Computed values

When a (001)-oriented surface of La1 Se2 (P21/c, No. 14) (4.2 Å film) is calculated with DFT-HSE06, the surface energy is 0.41 J/m2. When a neutral missing vanadium atom (site 3 of 5) in Ir1 Mo1 V14 (P4/mmm, No. 123) (32-atom cell) is calculated with DFT-r2SCAN, the mean outward shift of the defect site's first shell of neighbours is -0.069 Å and the largest shift of a host atom is 0.073 Å. We ran HISS+SOC on the (110) surface of NaBaHgBi (F-43m) (11.3 Å film) and found that its electron affinity is 2.53 eV. We ran DFT-r2SCAN on Cu2 Ge1 Se1 Te3 Zn1 (Cm, No. 8) and found that its mean distance from Te to its 4 nearest neighbours is 2.601 Å and its mean distance from Se to its 4 nearest neighbours is 2.444 Å. When Hf2 Pt1 Si2 (P4/mbm, No. 127) is calculated with DFT-PBEsol, the volume is 16.1 Å³/atom. We ran DFT-HSE06 on Y substituting for Ti in Ti2AlC MAX phase (P63/mmc) (1 in 16) and found that its density of states within about 0.4 eV of the Fermi level is 0.298 states/eV per atom. When In4Al2P3As3 (R3) is calculated with DFT-HSE06, the theoretical band gap is 1.35 eV. We ran DFT-PBEsol on the (110) surface of Fe5Pt4Pd (P2/m) (4.6 Å film) and found that its density of states within about 0.2 eV of the Fermi level is 0.884 states/eV per atom, its spin polarisation near the Fermi level is -48.05 % and its largest spin moment on one atom is 3.032 μB. When Hf1 Pt7 (I4/mmm, No. 139) is calculated with PET-OMat-S (machine-learned potential), the volume is 16.0 Å³/atom. When Cu6 Mg1 O8 (Fm-3m, No. 225) is calculated with DFT (LDA), the density of states within about 0.4 eV of the Fermi level is 0.456 states/eV per atom. We ran HSEsol on Mg2Cd3STe4 (Imm2) and found that its theoretical smallest direct gap is 1.689 eV. We ran DFT-r2SCAN on a (11-20)-cut slab of Ir1 La1 Zn1 (about 11 Å thick, with Ru for the outermost Ir) and found that its work function is 3.10 eV. We ran r²SCAN+SOC on Ca6GaAu7 (P1) (far pair) and found that its density of states within about 0.4 eV of the Fermi level is 0.461 states/eV per atom. We ran r²SCAN+rVV10 on a (10-11)-oriented surface of Co2 Sn4 Zn1 (R-3m, No. 166) (3.6 Å film) and found that its work function is 4.45 eV. When EuAl2Ge2 (P-3m1) is calculated with DFT-r2SCAN, the net moment is 1.38 μB/atom. In the lab, it shows a saturation moment per atom of 1.4 μB (trigonal CaAl2Si2-type, single crystal, 2 K, isothermal magnetization). When a P-for-N substitution (site 6 of 7) in C1 Mo6 N7 Nb2 (P3m1, No. 156) (14.3% P) is calculated with DFT-PBEsol, the density of states within about 0.4 eV of the Fermi level is 0.366 states/eV per atom. When Sn substituting for Ga (site 1 of 2) in SrGa4O7 (C2/c) (1 in 8) is calculated with DFT-r2SCAN, the lattice constant a is 13.80 Å, the lattice constant b is 9.478 Å, the lattice constant c is 5.732 Å, the mean distance from the doped site to its 4 nearest neighbours is 2.070 Å and the change in volume per atom is 3.509 %. When a Ni-for-Co substitution in Co1 In5 Sc1 (P4/mmm, No. 123) (1 in 4) is calculated with DFT-r2SCAN, the substitution energy is -0.52 eV. We ran DFT-PBEsol on a (001)-oriented surface of Ca3 Mg4 (I4/mmm, No. 139) (14.7 Å film) and found that its surface energy is 0.53 J/m2. When Ni2 Sn1 (P63/mmc, No. 194) is calculated with DFT-PBEsol (remark: without LO-TO splitting), the top optical phonon is 261 cm-1. We ran DFT-PBEsol on V substituting for Mn in CoMnO3 (R-3) (1 in 8) and found that its substitution energy is -1.68 eV. When a Cu-for-Ni substitution (11-fold site) in As4 Ca1 Ni6 (P-6m2, No. 187) (1 in 18) is calculated with DFT-r2SCAN, the density of states within about 0.4 eV of the Fermi level is 0.555 states/eV per atom. We ran PET-OMAD-S (machine-learned potential) on a Si-for-Ga substitution in Au9 Bi1 Ga2 (P6/mmm, No. 191) (1 in 6) and found that its substitution energy is 0.49 eV. We ran mBJ on Hf1 Li2 Na2 O4 (C2/m, No. 12) and found that its theoretical widest gap near the Fermi level is 5.835 eV and its theoretical gap between filled and empty levels is 5.835 eV. When a neutral missing Rh atom in Au1 Rh2 Y3 Zn3 (P31m, No. 157) (27-atom cell, from the pure elements) is calculated with DFT-PBEsol, the defect formation energy is 1.71 eV. When a neutral V vacancy (site 3 of 3) in HfV3Al2C2 (P3m1) (32-atom cell, from the pure elements) is calculated with DFT-r2SCAN, the defect formation energy is 3.85 eV. We ran DFT-r2SCAN on Ca1 Cu4 Mg1 Se6 Si2 Te2 (Cm, No. 8) and found that its energy of formation is -0.63 eV/atom. When orthorhombic AgAlO2 is calculated with revTPSS, the theoretical widest gap near the Fermi level is 0.731 eV and the theoretical gap between filled and empty levels is 0.731 eV. Experiment gives AgAlO2 (Pna21) a band gap of 2.83 eV. We ran DFT-r2SCAN on a (110)-oriented surface of Cr1 Cs2 F6 (Fm-3m, No. 225) (6.3 Å film) and found that its largest spin moment on one atom is 1.699 μB. We ran DFT-PBEsol on Ba4 Ge1 P1 (Fddd, No. 70) and found that its density of states within about 0.4 eV of the Fermi level is 0.642 states/eV per atom. We ran DFT-HSE06 on a (110)-cut slab of Ir1 Mn1 Ti4 (about 8 Å thick, with Cu for the outermost Ir) and found that its theoretical band gap is 0.00 eV. We ran DFT-HSE06 on an Ag-for-Sn substitution in F6 Ga1 Sn1 Tl1 (P3, No. 143) (1 in 6) (remark: doubtful: it includes the strain energy of another functional's geometry) and found that its substitution energy is 2.38 eV.